First-principles data

- C1 N1 Ti1 Zr1 (space group P4/mmm): DFT-PBEsol lowest optical phonon frequency at Γ (imaginary shown as negative) 249.4 1/cm
- Bi1 Pd2 Y1 (space group Fm-3m): MGGAC electronic DOS in a window of about ±0.4 eV centered on the Fermi energy 0.284 states/eV per atom
- Cd3 Hg1 Se2 Te2 (space group R3m): Stillinger-Weber (force field) atomic volume 31 A^3/atom
- Cd2 Ga2 Sn3 (space group C2/c), P-1 order with 75% unlike pairs: PBEsol+D3 electronic DOS in a window of about ±0.4 eV centered on the Fermi energy 0.444 states/eV per atom
- Cd5 Hg1 S4 Se2 (space group P3m1): DFT (r2SCAN) atomic volume 27 A^3/atom
- C6H2F4 (space group P21/c), at 6 GPa: PET-OMat-S+D3(BJ) (machine-learned potential) lowest optical phonon frequency at Γ (imaginary shown as negative) 74.29 1/cm
- Br1 C1 N1 (space group R3m): HSE06+D3 a-axis lattice constant 6.593 angstrom, c 5.714 angstrom, density 2.453 g/cm³, mean nearest-neighbour distance 1.364 angstrom [measured: Br1 C1 N1 (Pmmn): density = 2.015 g/cm³ (293 K)]
- C20H18 (space group C2), +2.4% biaxial strain in the (001) plane: r2SCAN+D3(BJ) atomic volume 9 A^3/atom [measured: unstrained C20H18 (C2): volume = 9.16 Å³/atom (130 K, diffraction)]
- Ag3CuBr8 (space group R-3m): rSCAN electronic DOS in a window of about ±0.4 eV centered on the Fermi energy 0.876 states/eV per atom
- B4 Rh2 Ta1 (space group Immm): BLYP calculated bandgap 0.0 eV
- Co3N (space group P6322): DFT (r2SCAN) magnetic moment 0.9 μ_B/atom
- Cu2 K1 Na1 S2 (space group Pnnm): PET-OMat-S (machine-learned potential) atomic volume 20 A^3/atom
- Cd1 Mg2 Se4 Sn1 (space group Fmmm): hybrid DFT (HSE06) (remark: doubtful: it includes the strain energy of another functional's geometry) formation energy per atom -0.9 eV/atom
- HfZr3Mo2Si4 (space group Amm2), +2% biaxial strain in the (001) plane, other dimensions held: DFT (r2SCAN) electronic DOS in a window of about ±0.2 eV centered on the Fermi energy 0.350 states/eV per atom, strain energy per atom 16.43 meV/atom, ⟨σ∥⟩ (tension positive) 7.372 GPa
- μ-Ta7Ni6: PET-OMat-S (machine-learned potential) atomic volume 14 A^3/atom
- Cd5 Ni2 Zr1 (space group I4/mmm): SOGGA atomic volume 17 A^3/atom
- Al1 O8 Ta2 Y1 (space group I-4): SevenNet-l3i5 (machine-learned potential) atomic volume 11 A^3/atom
- Al8 Nb1 Ni2 (space group Immm), +1.5% biaxial strain in the (100) plane: r2SCAN+rVV10 atomic volume 15 A^3/atom
- Magnéli phase Ti9O17, +1% biaxial strain in the (010) plane: GFN1-xTB (tight binding) electronic DOS in a window of about ±0.4 eV centered on the Fermi energy 0.907 states/eV per atom, strain energy per atom 1.568 meV/atom, ⟨σ∥⟩ (tension positive) 2.518 GPa
- ordered Cd0.25Hg0.75Te (space group I-42m): DFT (r2SCAN) atomic volume 35 A^3/atom
- O4 Os1 Rb4 (space group C2/m): mBEEF magnetic moment 0.2 μ_B/atom
- MnNi2In3 (space group P4/mmm), at 1.5 GPa: DFT-PBEsol magnetic moment 0.0 μ_B/atom
- Cu1 In1 Se3 Sn1 Te1 (space group P1): TPSSh calculated bandgap 1.0 eV
- Lu2 S3 (space group Fddd): DFT-PBEsol atomic volume 23 A^3/atom